Calculated properties

ordered Ga<sub>0.75</sub>Al<sub>0.25</sub>Sb<sub>0.25</sub>As<sub>0.75</sub> in Pmm2 / DFT-HSE06 (remark: doubtful: it includes the strain energy of another functional's geometry) / formation energy: -0.41 eV per atom
LiRu<sub>2</sub>Si in Fm-3m / HISS (remark: without LO-TO splitting) / highest zone-center phonon frequency: 531 cm⁻¹
ScHf3Zr2 in P-62m / DFT-HSE06 / calculated band gap: 0.00 eV
CaAg<sub>2</sub>GeS<sub>4</sub> in I222 / DFT-r2SCAN (remark: without LO-TO splitting) / highest zone-center phonon frequency: 387 cm⁻¹
Ta<sub>3</sub>W<sub>2</sub> in R-3m / DFT-HSE06 / lowest optical phonon at the zone centre (negative if imaginary): 147.4 cm⁻¹
ZrPd<sub>2</sub>Au in I4/mmm / DFT-r2SCAN / density of states within about 0.2 eV of the Fermi level: 0.322 states/eV per atom / mean Fermi velocity: 6.041 10⁵ m/s
Cs<sub>2</sub>MgI<sub>2</sub>Cl<sub>2</sub> in I4/mmm, -2.25% uniaxial strain along [100] / HISS / volume: 36.9 Å³ per atom
ordered GaAs<sub>0.5</sub>Sb<sub>0.5</sub> in Pmm2 / DFT (LDA) / volume: 24.8 Å³ per atom
ordered CaSi<sub>0.5</sub>Ge<sub>0.5</sub>O<sub>3</sub> in Pmc2<sub>1</sub> / DFT-PBEsol / calculated band gap: 3.92 eV
Y6AlGaSe4 in C2/m / PET-MAD-S 1.6 (machine-learned potential) / transverse speed of sound in a polycrystal: 2.932 km/s / elastic Debye temperature: 329.6 K
TaSi2 in Fddd / DFT-r2SCAN / volume: 14.6 Å³ per atom [observed: TaSi2 (P6422): volume = 14.47 Å³/atom (diffraction)]
Co<sub>3</sub>Si in P6<sub>3</sub>/mmc, +2.4% uniaxial strain along [0001], other dimensions held / GFN1-xTB (tight binding) / lowest optical phonon at the zone centre (negative if imaginary): 108.5 cm⁻¹
Ca6Se4S in C2 / DFT-HSE06 / highest zone-centre vibration of the computed cell: 250.5 cm⁻¹ / energy of mixing from Ca6S5 and Ca6Se5 in the C2/m structure: 4.786 meV/atom
K<sub>2</sub>Ag<sub>2</sub>ZrSe<sub>4</sub> in C2/m / DFT-PBEsol / shear modulus (Hill average): 19.67 GPa / Young's modulus (Hill average): 50.05 GPa / Poisson's ratio (Hill average): 0.272 / longitudinal speed of sound in a polycrystal: 3.453 km/s / transverse speed of sound in a polycrystal: 1.932 km/s / elastic Debye temperature: 220.3 K
Au<sub>2</sub>ZrP<sub>2</sub> in P-3m1 / DFT-r2SCAN / density of states within about 0.2 eV of the Fermi level: 0.121 states/eV per atom
BaAl2S4 in Ama2 / TASK / hole mass (harmonic mean over directions): 1.264 m_e
Cu<sub>2</sub>O in Cmcm / DFT-r2SCAN / energy relative to the Pn-3m structure: 92.91 meV/atom
Hf<sub>2</sub>ZrSe<sub>4</sub>S<sub>2</sub> in Cm / DFT-r2SCAN / mean electron effective mass: 0.57 electron masses
SrZn<sub>2</sub>Si<sub>2</sub>N in Fmmm / vdW-DF3-opt1 / density of states within about 0.4 eV of the Fermi level: 0.205 states/eV per atom
SrCa2TeSe2 in Cm / PET-OMat-S (machine-learned potential) / formation energy: -1.89 eV per atom
WPtAgAl in F-43m / SevenNet-l3i5 (machine-learned potential) (remark: without LO-TO splitting) / highest zone-center phonon frequency: 227 cm⁻¹
PdPbF<sub>6</sub> in R-3m / PET-MAD-S 1.6 (machine-learned potential) / elastic constant C44: 27.25 GPa / Poisson's ratio (Hill average): 0.352 / longitudinal speed of sound in a polycrystal: 3.779 km/s / transverse speed of sound in a polycrystal: 1.804 km/s / elastic Debye temperature: 254.1 K
CdZnO2 in P-4m2 / DFT (LDA) / bulk modulus: 138 GPa
SrCaMnSeO<sub>6</sub> in I-4 / DFT-r2SCAN (remark: not the ground state) / formation energy: -2.08 eV per atom